First-principles data

spinel Al2CdO4
functional: hybrid DFT (HSE06)
formation energy: -2.54 eV/atom
measured: formation enthalpy = -1917 kJ/mol (298 K, Kubaschewski's thermochemical tables)

ZrCuKS3 (Cmcm)
functional: DFT (r2SCAN)
mass density: 3.71 g/cm^3
energy relative to competing phases: -73 meV per atom
cohesive energy: 4.70 eV/atom

Y2Po2O7 (Fd-3m), (331) slab
functional: DFT (r2SCAN)
surface energy γ: 0.39 J m⁻²

YGeTe (P4/nmm)
functional: optB86b-vdW
net magnetization: 0.00 μ_B/atom